ZnIn2Te4 (zinc indium telluride) (space group I-4, #82), wavelength: 10600
functional: at 10600 nm, r²SCAN carried to HSE06's gap by Miller's rule
largest phase-matched effective d at 10600 nm: 75.65 pm/V
phase-matched d²/n³ at 10600 nm: 258.05 pm²/V²
powder's d at 10600 nm: 64.21 pm/V
largest d for like polarisations at 10600 nm: 87.73 pm/V

intermetallic Zr5AlSn2 (space group I4/mcm, #140), (111) facet
functional: DFT (PBEsol)
surface energy: 1.8 J/m²

Bi2MnScO6 (bismuth manganese scandium oxide) (space group P21/c, #14), (100) facet
functional: DFT (r2SCAN)
surface energy: 0.8 J/m²

Mn5Ge3 (space group P63/mcm), gap: HSE06
functional: an index that was given by hand
remark: with an index that was given by hand
mask's difference in best focus between two pitches: 9.4 nm
thickness for an optical density of 3 at 193 nm: 49 nm
contrast of the mask's dense lines: 93.5 %
film's refractive index n at 193 nm: 1.46
film's extinction coefficient k at 193 nm: 2.22

AgHg2BS4 (space group I-4)
functional: DFT (r2SCAN)
shear modulus: 21 GPa
Young's modulus: 57 GPa

Y2O2(O2) (space group C2/m)
functional: DFT (r2SCAN)
volume: 13 Å³ per atom
expt.: Y2O2(O2) (P21/c): volume = 17.16 Å³/atom (diffraction)

Tl2CoF5 (space group P4/mmm)
functional: HSE06 with independent particles
electronic permittivity by independent particles on HSE06's bands: 3.00
absorption coefficient at 193 nm on HSE06's bands: 37.45 per μm

intermetallic Lu11Sn10 (space group I4/mmm, #139)
functional: DFT (r2SCAN)
mean ε2 of the transitions between bands from 800 to 2500 nm: 31.4
mean absorption of a small sphere in water from 700 to 1350 nm: 4.7 μm² per μm³
mean absorption of a small sphere in water from 400 to 700 nm: 13.0 μm² per μm³

CaGa4O7 (calcium gallium oxide) (space group C2/c, #15)
functional: DFT (r2SCAN)
lattice thermal conductivity along a at 300 K by the Boltzmann equation in r2SCAN: 6.07 W/(m K)
lattice thermal conductivity along b at 300 K by the Boltzmann equation in r2SCAN: 6.06 W/(m K)
lattice thermal conductivity along c at 300 K by the Boltzmann equation in r2SCAN: 9.24 W/(m K)
free path beyond which half of the heat is carried at 300 K by the Boltzmann equation in r2SCAN: 42.2 nm
mean lattice thermal conductivity with one isotope of each element at 300 K by the Boltzmann equation in r2SCAN: 7.27 W/(m K)
share of the heat-carrying phonons' scattering that is by four-phonon collisions at 300 K by the Boltzmann equation in r2SCAN: 8.6 %

Sm-type Li
functional: optB86b-vdW
formation energy: 0.0 eV per atom

Cs6HgO2 (cesium mercury oxide) (space group P-31m, #162), (11-20) facet
functional: r²SCAN+rVV10
remark: perhaps lowered by a distortion
surface energy: 0.1 J/m²

CdMg2SeS2 (space group Cmc21, #36)
functional: r²SCAN+rVV10
bulk modulus: 58 GPa

Ti4InAlN2 (titanium indium aluminum nitride) (space group Pmma, #51)
functional: DFT (r2SCAN)
density: 5.48 g/cm³
energy above competing phases: 3 meV/atom
cohesive energy: 5.53 eV/atom
states at Fermi level: 0.50 per eV per atom

ZrSi2 (zirconium silicide) (space group Fddd, #70)
functional: DFT (r2SCAN)
density: 4.92 g/cm³
energy above competing phases: 131 meV/atom
cohesive energy: 5.53 eV/atom
states at Fermi level: 0.32 per eV per atom
expt.: ZrSi2 (orthorhombic, Cmcm): density = 4.88 g/cm³ (theoretical density)

NaMgAs (sodium magnesium arsenide) (space group P4/nmm, #129)
functional: hybrid DFT (HSE06)
calculated least direct gap: 1.78 eV

HgZn2S3 (mercury zinc sulfide) (space group Cc, #9)
functional: DFT (r2SCAN)
net magnetic moment: 0.0 μB per atom